Cd2HgTe3 (No. 156), applied [1-100]–[11-20] shear of +0.75%; PBE0; computed Eg^dir: 1.377 eV
rocksalt calcium selenide; GW (G0W0 from PBE); computed Eg^dir: 4.602 eV; vs observed: smallest direct gap 4.9 eV (at an unstated temperature)
wurtzite SiGe (P63mc), -2.4% biaxial strain in the (0001) plane, other dimensions held; r2SCAN meta-GGA; computed Eg^dir: 1.192 eV
příbramite (CuSbSe2) (Pnma), -3% biaxial strain in the (010) plane; PBE+D3(BJ); computed Eg^dir: 0.479 eV
CsCl-type cesium iodide (No. 221); HSE06@PBE; computed Eg^dir: 4.668 eV; vs observed: band gap 6.2 eV
W2S3Se, sheet; HSEsol; computed Eg^dir: 2.381 eV
yttrium chloride, sheet, strained +1.5% along both in-plane axes; HSE06@PBE; computed Eg^dir: 6.828 eV
Sr3AlAs3 (No. 64), under uniaxial strain of -4.5% in the [100] direction; HSE06@PBE; computed Eg^dir: 1.639 eV
Zn2SeTe (No. 156); HSE06@PBE; computed Eg^dir: 1.215 eV; vs observed: ZnSe0.5Te0.5 (alloy, F-43m): band gap 2.3 eV
Y2InGaO6 (No. 187); SCAN; computed Eg^dir: 3.125 eV
K2O6BrCl (No. 160), under uniaxial strain of +1.2% in the [1-100] direction; HSEsol; computed Eg^dir: 5.832 eV
AgTaO3 (Pm-3m), -3% biaxial strain in the (001) plane, other dimensions held; GW (G0W0 from PBE); computed Eg^dir: 3.672 eV
R-niobium(V) oxide; HSE06@PBE; computed Eg^dir: 4.857 eV; vs observed: Nb2O5 (orthorhombic, Pbam): band gap 3.5 eV
hafnia (No. 61); PBEsol0; computed Eg^dir: 6.664 eV; vs observed: HfO2 (monoclinic, P21/c): smallest direct gap 5.61 eV (powder, 300 K, diffuse reflectance)
NaY2CuS4 (No. 63); DFT (PBEsol); computed Eg^dir: 0.948 eV
KLaSn2O6 (No. 38), P = 4 GPa; PBE0; computed Eg^dir: 4.246 eV